Calculated properties

Formula	Space group	Case	Functional	Volume [Å³/atom]	expt.
MgAgZn2	I4/mmm	-	HSE06	16.6	-
tetragonal Hf3ZrGe4Sb4	I4mm, #107	at 1 GPa	r2SCAN+SOC	20.6	-
tetragonal CaGa3Al	I4mm, #107	-	PET-OMAD-S (machine-learned potential)	19.9	-
trigonal Cd2OSe	P3m1, #156	at 1 GPa	LDA	20.7	-
orthorhombic RbSc2Cl7	Cmmm, #65	+3% biaxial strain in the (001) plane	PET-OMat-S (machine-learned potential)	28.4	-
half-Heusler ZrCoAs	-	-	LDA	15.6	-
SrRuZnH6	R3m	-	HSE06	10.8	-
rhombohedral Ga7P2Sb5	R3m, #160	-	r²SCAN	26.3	-
L12 Ni3Pd	Pm-3m, #221	-	HSE06	12.7	-
tetragonal MgTaCu2	P4/mmm, #123	-	LDA	14.3	-
cubic BaIn2	Fd-3m, #227	-	PBEsol+D3(BJ)	27.7	-
rhombohedral CdZn4SSe4	R3m, #160	-	vdW-DF3-opt1	22.9	-
tetragonal AgIn2AsS2	I-4m2, #119	-	SevenNet-0 (machine-learned potential)	26.9	-
hexagonal RbNaSc2S4	P-6m2, #187	-	PET-OMAD-S (machine-learned potential)	21.6	-
KIBr2	P63/mmc	-	vdW-DF3-opt1	44.9	-
rhombohedral MgLaPdAg	R3m, #160	-	r2SCAN+D3(BJ)	22.4	-
CoC2N2S2	C2/m	at 2 GPa	r2SCAN+rVV10	15.0	CoC2N2S2 (C2/m) at ambient pressure: volume 16.55 Å³/atom (2 K, diffraction)
SnGe3S2Se2	R3m	at 1.5 GPa	PET-OMAD-S (machine-learned potential)	21.0	-
β-cristobalite SiO2	I-42d	-	PET-MAD-S 1.6 (machine-learned potential)	15.0	SiO2 (P3221): volume 12.56 Å³/atom (diffraction)
V3Al	P4/mmm	-	TM	13.7	-
cubic gallium(III) antimonide	-	+1.5% biaxial strain in the (110) plane	r2SCAN+D4	29.1	-
L12 MnNi3	-	+1% uniaxial strain along [001]	r2SCAN+rVV10	11.1	unstrained MnNi3 (Pm-3m): volume 11.60 Å³/atom (diffraction)
monoclinic Bi2InSbTe6	Cm, #8	-	LDA	31.9	-
Hf2SnS6	C2/m	-	r2SCAN+rVV10	22.8	-
TiVSi	P4/nmm	+2% uniaxial strain along [100]	AM05	14.0	-
hexagonal DyCu3Ga2	P6/mmm, #191	-	MACE-MPA-0 (machine-learned potential)	16.2	-
orthorhombic Ca2Au3Si	Pmm2, #25	-	HSE06	22.0	-
Ru	Pm-3n	-	HSE06	13.6	Ru (P63/mmc): volume 13.57 Å³/atom (diffraction)
NbRuIrCo	Pmmm	-	SevenNet-l3i5 (machine-learned potential)	14.3	-
tetragonal CdIn2SiN4	I-42m, #121	at 15 GPa	LDA	12.3	-
Na3EuBi2S6	C2/m	-	r²SCAN	23.9	-
C54 TiSi2	Fddd	+1.2% uniaxial strain along [001]	r²SCAN	14.1	unstrained TiSi2 (Fddd): volume 14.14 Å³/atom (diffraction)